Ca₂NiCoO₆ (space group I4/m, No. 87) was studied in r2SCAN+U, where its formation energy equals -1.81 eV per atom.

Within r2SCAN meta-GGA, CaSiB (space group P6̄m2, No. 187) is found to have a formation energy of -0.43 eV per atom.

ZnNiPdF₆ (space group P3̄1c, No. 163) was studied in r2SCAN+U, where its formation energy equals -2.10 eV per atom.

Within r2SCAN meta-GGA, Sr2Ni3PtGe4 (space group P-4m2) is found to have a formation energy of -0.57 eV per atom.

Within r2SCAN meta-GGA, La₂Pd₂Ge₃ (space group Cmcm, No. 63) is found to have a formation energy of -0.92 eV per atom.

Within r2SCAN meta-GGA, Ti₂TaNb₃ (space group P1̄, No. 2) is found to have a formation energy of 0.04 eV per atom.

Within r2SCAN meta-GGA, Zr2Co (space group Immm) is found to have a formation energy of -0.14 eV per atom. When Zr2Co (I4/mcm) is measured, the formation enthalpy is -79.3 kJ/mol (by direct synthesis calorimetry).

Within r2SCAN meta-GGA, Zr6ZnSb2 (space group P-62m) is found to have a formation energy of -0.62 eV per atom.

Within r2SCAN meta-GGA, Zr2Pt9Sb (space group P4/mmm) is found to have a formation energy of -0.79 eV per atom.

Within r2SCAN+U+rVV10, CeNiBr₆ (space group P3̄1m, No. 162) is found to have a formation energy of -1.29 eV per atom.

BaAgZr2F11 (space group I41/a) was studied in r2SCAN meta-GGA, where its formation energy equals -3.75 eV per atom.

MgCoRhSn (space group F-43m) was studied in r2SCAN meta-GGA, where its formation energy equals -0.33 eV per atom.